Calculated properties

Task: estimate the HSEsol result for Sr2PtZn in R3m (remark: without LO-TO splitting).
Answer: highest optical phonon frequency at Γ 192 cm⁻¹

Task: estimate the DFT-HSE06 result for SrIr3B2 in P6/mmm (remark: without LO-TO splitting).
Answer: highest optical phonon frequency at Γ 660 cm⁻¹

Task: estimate the r2SCAN+D3(BJ) result for anticotunnite Li2S (remark: without LO-TO splitting).
Answer: highest optical phonon frequency at Γ 489 cm⁻¹
In experiments on Li2S (Fm-3m), the highest zone-centre phonon is 373 cm⁻¹ (powder, Raman spectroscopy).

Task: estimate the DFT-PBEsol result for BaSrW2O8 in I-4 (remark: without LO-TO splitting).
Answer: highest optical phonon frequency at Γ 920 cm⁻¹

Task: estimate the PET-OMat-S (machine-learned potential) result for FeCo2Pd in P4mm (remark: without LO-TO splitting).
Answer: highest optical phonon frequency at Γ 245 cm⁻¹

Task: estimate the DFT-r2SCAN result for V3PtN in Pm-3m (remark: without LO-TO splitting).
Answer: highest optical phonon frequency at Γ 708 cm⁻¹

Task: estimate the DFT (LDA) result for chalcopyrite CuGaS2 in I-42d (remark: without LO-TO splitting).
Answer: highest optical phonon frequency at Γ 369 cm⁻¹
When CuGaS2 (I-42d) is measured, the highest zone-centre phonon is 372 cm⁻¹ (chalcopyrite, Raman spectroscopy).

Q: What does MACE-MPA-0 (machine-learned potential) give for Mn3N in P6322 (remark: not the ground state; without LO-TO splitting)?
A: The highest optical phonon frequency at Γ is 548 cm⁻¹.

Q: What does DFT-r2SCAN give for LaTeO3F in P-1 (remark: without LO-TO splitting)?
A: The highest optical phonon frequency at Γ is 787 cm⁻¹.

Task: estimate the DFT-PBEsol result for Cu2HgGeSTe2Se in Cm (with the lattice vectors of Cu2HgSiSTe2Se) (remark: without LO-TO splitting).
Answer: highest optical phonon frequency at Γ 324 cm⁻¹

Task: estimate the DFT-HSE06 result for Ta3NbAl4 in Pm (remark: without LO-TO splitting).
Answer: highest optical phonon frequency at Γ 356 cm⁻¹

Task: estimate the PBEsol+D3 result for Cl3F in Cmc21 (external pressure of 8 GPa) (remark: without LO-TO splitting).
Answer: highest optical phonon frequency at Γ 452 cm⁻¹

Task: estimate the r2SCAN+D3(BJ) result for In3GaSe4 in R3m (+3% equibiaxial strain in (0001), other strain components zero) (remark: without LO-TO splitting).
Answer: highest optical phonon frequency at Γ 248 cm⁻¹

Q: What does DFT-PBEsol give for KHClI in Pm (external pressure of 4 GPa) (remark: without LO-TO splitting)?
A: The highest optical phonon frequency at Γ is 1197 cm⁻¹.

Q: What does MACE-MPA-0 (machine-learned potential) give for LaPdNi4 in Cmmm (remark: without LO-TO splitting)?
A: The highest optical phonon frequency at Γ is 264 cm⁻¹.

Q: What does DFT-r2SCAN give for CV2 in P-3m1 (+2.4% uniaxial strain parallel to [11-20]) (remark: without LO-TO splitting)?
A: The highest optical phonon frequency at Γ is 730 cm⁻¹.

Task: estimate the PET-OMat-S (machine-learned potential) result for LiCaAs in P-6m2 (remark: without LO-TO splitting).
Answer: highest optical phonon frequency at Γ 438 cm⁻¹

Q: What does PET-MAD-S 1.6 (machine-learned potential) give for TiRu2Al3 in Pm (remark: without LO-TO splitting)?
A: The highest optical phonon frequency at Γ is 429 cm⁻¹.

Task: estimate the PET-OMat-S (machine-learned potential) result for SrMg2PtZn in I4mm (remark: without LO-TO splitting).
Answer: highest optical phonon frequency at Γ 260 cm⁻¹

Task: estimate the DFT-r2SCAN result for ZnAlAsS in R3m (remark: without LO-TO splitting).
Answer: highest optical phonon frequency at Γ 410 cm⁻¹

Task: estimate the DFT-HSE06 result for CsBa2O6At in R-3 (remark: without LO-TO splitting).
Answer: highest optical phonon frequency at Γ 663 cm⁻¹

Task: estimate the DFT-r2SCAN result for La2Y2PSbBi2 in P2/m (+2.4% biaxial strain in the (100) plane, other dimensions held) (remark: without LO-TO splitting).
Answer: highest optical phonon frequency at Γ 202 cm⁻¹

Q: What does DFT-r2SCAN give for SrCuF4 in I4/mcm (remark: without LO-TO splitting)?
A: The highest optical phonon frequency at Γ is 498 cm⁻¹.

Task: estimate the PET-OMat-S (machine-learned potential) result for Cu3Si4 in I4/mmm (remark: without LO-TO splitting).
Answer: highest optical phonon frequency at Γ 359 cm⁻¹

Task: estimate the DFT-HSE06 result for RbCu3SSe in P3m1 (remark: without LO-TO splitting).
Answer: highest optical phonon frequency at Γ 398 cm⁻¹

Task: estimate the MACE-MPA-0 (machine-learned potential) result for Na2WO4 in I-42m (remark: without LO-TO splitting).
Answer: highest optical phonon frequency at Γ 860 cm⁻¹
As measured, Na2WO4 (cubic spinel, Fd-3m) has a highest zone-centre phonon of 930 cm⁻¹ (ceramic, Raman spectroscopy).

Q: What does DFT-PBEsol give for Mg2AuGaSe4 in I-42m (at 8 GPa) (remark: without LO-TO splitting)?
A: The highest optical phonon frequency at Γ is 346 cm⁻¹.

Task: estimate the DFT-HSE06 result for KS8 in I4/mmm (remark: without LO-TO splitting).
Answer: highest optical phonon frequency at Γ 725 cm⁻¹

Q: What does DFT-PBEsol give for CsKH2I4 in I422 (at 2 GPa) (remark: without LO-TO splitting)?
A: The highest optical phonon frequency at Γ is 984 cm⁻¹.

Task: estimate the DFT-PBEsol result for Ga5P4Sb in R3m (remark: without LO-TO splitting).
Answer: highest optical phonon frequency at Γ 367 cm⁻¹

Task: estimate the DFT-HSE06 result for YHfGe in P4/nmm (remark: without LO-TO splitting).
Answer: highest optical phonon frequency at Γ 187 cm⁻¹

Q: What does MACE-MPA-0+D3(BJ) (machine-learned potential) give for KPtO6I in P312 (remark: without LO-TO splitting)?
A: The highest optical phonon frequency at Γ is 596 cm⁻¹.